First-principles data

Compound; Space group; Case; Functional; Volume [A^3/atom]; expt.
tetragonal In2GeO2; No. 113; -; DFT-r2SCAN; 19.5; -
orthorhombic CoTiW2S6; No. 63; -; r²SCAN+rVV10; 17.0; -
hexagonal RbVF3; No. 185; -; r²SCAN+U; 16.9; RbVF3 (Pm-3m): volume = 14.63 Å³/atom (diffraction)
triclinic SrGe2O4; No. 2; -; DFT-r2SCAN; 15.3; -
tetragonal Cu4IrO4; No. 139; -; DFT-r2SCAN; 13.0; -
BaGa2TiO6; R3m; -; DFT-r2SCAN; 11.5; -
tetragonal SrFeSi2O6; No. 87; -; r²SCAN+U; 13.7; -
BeGa2SiN4; Pna21; -; DFT-r2SCAN; 9.8; -
tetragonal VNi6Al; No. 123; -; DFT-r2SCAN; 10.9; -
cubic Rb2PuCl6; No. 225; -; HSEsol; 30.6; Rb2PuCl6 (P63mc): volume = 31.11 Å³/atom (diffraction)
Li4HgS3; Amm2; -; HSEsol; 18.2; -
Mg2Ga2O5; C2/m; -; DFT-r2SCAN; 9.9; -
rhombohedral Co7Pt6; No. 166; -; DFT-r2SCAN; 13.1; -
BiSc2F3; P63/mmc; -; r²SCAN+rVV10; 16.8; -
monoclinic NaRuO(AsO4); No. 15; -; DFT-r2SCAN; 11.9; -
tetragonal Au2CmBr5; No. 87; -; r²SCAN+rVV10; 31.2; -
rhombohedral Ta11Au2C9; No. 166; -; DFT-r2SCAN; 12.4; -
trigonal Zr3N; No. 162; -; DFT-r2SCAN; 18.5; -
marcasite-type CoAs2; -; -; DFT-r2SCAN; 15.3; CoAs2 (P21/c): volume = 15.42 Å³/atom (diffraction)
orthorhombic Si3N4; No. 31; -; DFT-r2SCAN; 10.3; Si3N4 (P63/m): volume = 10.39 Å³/atom (200 K, diffraction)
orthorhombic Zr6SnSi2; No. 71; -; DFT-r2SCAN; 20.7; -
triclinic Ni2Sc2O5; No. 2; -; r²SCAN+U; 10.1; -
monoclinic Ga2SiS5; No. 4; -; r²SCAN+rVV10; 21.4; -
monoclinic Ni3ZrO5; No. 7; -; r²SCAN+U; 10.4; -
orthorhombic GeN; No. 58; -; DFT-r2SCAN; 14.7; -
trigonal Hf4VC3P2; No. 164; -; DFT-r2SCAN; 13.9; -
trigonal V3Mn4C5; No. 164; -; DFT-r2SCAN; 9.6; -
Cu3Nb2N3S; P1; -; r²SCAN+rVV10; 11.9; -
orthorhombic Ag2ZnSb; No. 62; -; r²SCAN+rVV10; 19.2; -
Ta2VBi; P4/mmm; no spin; r²SCAN+rVV10; 19.9; -
NbO2F; Im-3; -; DFT-r2SCAN; 19.6; -
monoclinic Na2Ba2GaGe2; No. 12; -; DFT-r2SCAN; 30.8; -